Simulation summary

| crystal | symmetry | case | functional | remark | result | experiment |
|---|---|---|---|---|---|---|
| Hf2TiCN2 | P3m1 | - | PBEsol | - | resistivity at 300 K 17.0 μΩ cm | - |
| NbW | #221 | - | PET-OMAD-S (machine-learned potential) | - | volume 16.5 Å³/atom | - |
| cubic perovskite Br<sub>3</sub>CaCs | - | - | PBE+D3(BJ) | - | volume 36.7 Å³/atom | - |
| C<sub>3</sub>Nb<sub>2</sub>Ti | #164 | using the Hf<sub>2</sub>TiC<sub>3</sub> cell parameters | PBEsol | - | resistivity from phonons at 300 K (in the basal plane) 29.01 μΩ cm; resistivity from phonons at 300 K (along c) 26.62 μΩ cm; electron-phonon coupling constant λ 0.762; electrons' mean free path at 300 K 3.551 nm | - |
| ordered TiPtGe<sub>0.5</sub>Si<sub>0.5</sub> | #115 | applied [001]–[110] shear of +4.5% | PET-OMAD-S (machine-learned potential) | - | energy relative to the unstrained cell 9.179 meV/atom; shear stress 3.903 GPa | - |
| InN | #216 | - | PBEsol on HSE06 bands + SOC | doubtful | hole mobility at 300 K (mean over directions) 96.99 cm²/(V s) | InN (wurtzite, P63mc): hole mobility 30 cm²/(V s) (300 K) |
| ordered InP<sub>0.75</sub>As<sub>0.25</sub> | #160 | - | PBEsol | - | lattice constant a 4.194 Å; lattice constant c 41.10 Å; density 4.990 g/cm³; mean distance to the nearest neighbour 2.555 Å | - |
| MoP<sub>3</sub>TaW | #156 | - | r²SCAN | - | resistivity times mean free path, ρλ (in the basal plane) 14.61 10⁻¹⁶ Ω m²; resistivity times mean free path, ρλ (along c) 10.55 10⁻¹⁶ Ω m²; Poisson's ratio (Hill average) 0.246; longitudinal speed of sound in a polycrystal 6.354 km/s; transverse speed of sound in a polycrystal 3.687 km/s; elastic Debye temperature 495.5 K | - |
| InAlN2 | R-3m | on the lattice of ScAlN2 | PBEsol | - | bulk modulus 284 GPa | - |
| C<sub>2</sub>SiTi | #156 | - | PBEsol | - | lowest optical phonon at the zone centre (negative if imaginary) 200.3 cm⁻¹ | - |
| ScP | Fm-3m | on the lattice of ScAs | PBEsol | - | Drude plasma energy (mean over directions) 2.815 eV; resistivity times mean free path, ρλ (mean over directions) 42.71 10⁻¹⁶ Ω m²; Poisson's ratio (Hill average) 0.198; longitudinal speed of sound in a polycrystal 6.761 km/s; transverse speed of sound in a polycrystal 4.150 km/s; elastic Debye temperature 504.1 K | - |
| BGaPSb | #156 | -4.5% [0001] uniaxial strain | PBEsol on HSE06 bands + SOC | - | electron mobility at 300 K (mean over directions) 284.6 cm²/(V s); electron mobility at 300 K (along the stress) 94.96 cm²/(V s); electron mobility at 300 K (across the stress, on average) 379.5 cm²/(V s); hole mobility at 300 K (mean over directions) 1830 cm²/(V s); hole mobility at 300 K (along the stress) 938.0 cm²/(V s); hole mobility at 300 K (across the stress, on average) 2276 cm²/(V s) | - |
| zinc-blende AlP | F-43m | +1% biaxial strain in the (001) plane | PBE | - | energy relative to the unstrained cell 1.586 meV/atom; mean in-plane stress, positive in tension 1.234 GPa | - |
| SrAlGeH | P3m1 | - | PET-OMAD-S (machine-learned potential) | - | elastic constant C44 40.20 GPa; highest zone-centre vibration of the computed cell 1212 cm⁻¹; Poisson's ratio (Hill average) 0.202; longitudinal speed of sound in a polycrystal 4.908 km/s; transverse speed of sound in a polycrystal 3.001 km/s; elastic Debye temperature 371.4 K | - |
| Rb3TaO8 | I-42m | - | PBEsol | - | volume 16.5 Å³/atom | volume 16.76 Å³/atom (diffraction) |
| CaF<sub>4</sub>K<sub>2</sub> | #139 | - | r²SCAN | without LO-TO splitting | highest zone-center phonon 483 cm-1 | - |